Calculated properties

According to GW (G0W0 from PBE), TiGeC2 (#186) has a calculated E_gap of 1.60 eV. At the GGA-PBEsol level, VNbO4 (Cmmm) (+2% biaxial strain in the (010) plane) shows a magnetic moment per atom of 0.31 μ_B/atom. According to GW (G0W0 from PBE), SrSe (#225) (+1.2% shear deformation between [001] and [110]) has a calculated E_g^dir of 3.997 eV. Measurements on unstrained SrSe (NaCl type, Fm-3m) find a smallest direct gap of 4.47 eV (single crystal, 2 K, direct gap at X point). According to GGA-PBE, FeCoNi2B4 (#25) (ordered, space group Pmm2, 20% unlike pairs) has a cell parameter a of 2.920 angstrom, a cell parameter along the b axis of 2.990 angstrom, a c lattice constant of 7.325 angstrom, a density ρ of 7.151 g/cc and an average nearest-neighbor distance of 1.951 angstrom. At the rVV10 level, Nb3Co3GeSi2 (P-6) shows a DOS near E_F (about ±0.2 eV) of 0.821 states/eV per atom, a spin polarization near the Fermi level of -4.89 % and a maximum local spin moment of 0.412 μB. At the r²SCAN level, ZrGeO4 (#119) shows a conduction-band effective mass of 0.59 m₀. According to GGA-PBEsol, AlN (+2% strain along [0001], no Poisson relaxation) has an average nearest-neighbor distance of 1.902 angstrom, a shortest N–neighbor distance in the first coordination shell of 1.902 angstrom and a first-shell N bond distance (max.) of 1.925 angstrom. At the vdW-DF-cx level, PtCu3Sn4 (#10) (+2% biaxial strain parallel to (010)) shows a DOS near E_F (about ±0.2 eV) of 0.367 states/eV per atom. According to TPSS, CrN (#187) (under biaxial strain of +2.4% in the (11-20) plane, other dimensions fixed) has a DOS near E_F (about ±0.2 eV) of 0.759 states/eV per atom and a ⟨v_F⟩ of 3.153 10⁵ m/s. At the MACE-MPA-0 (machine-learned potential) level, Ge4N4OS (#8) (-2% biaxial strain parallel to (001)) shows an atomic volume of 14.3 Å³ per atom. According to r²SCAN, zinc-blende ZnS (#216) has an atomic volume of 19.5 Å³ per atom. Measurements on it find a volume of 20.51 Å³/atom (diffraction). At the GGA-PBE level, SiGe3 (R3m) shows an atomic volume of 23.0 Å³ per atom.